DFT results

Crystal, Symmetry, Case, experiment, Functional, Remark, Result
lithium tetraiodoindate, "R-3m, no. 166", -, LiInI4 (P21/c): volume = 40.04 Å³/atom (diffraction), optB88-vdW, -, mean atomic volume 35 Å3/atom
ordered Sn0.25Si0.75O2, "P3m1, no. 156", -, -, PBEsol, -, E_form -2.4 eV/atom
ScCl3, R-3, -, -, PET-OMat-S+D3(BJ) (machine-learned potential), without LO-TO splitting, highest phonon wavenumber at q = 0 (without LO–TO splitting) 349 cm^-1
ZnCdSi2O6, "R3, no. 146", "(0001) biaxial strain, ε = +3%", -, PBEsol, -, electron effective mass 0.28 m₀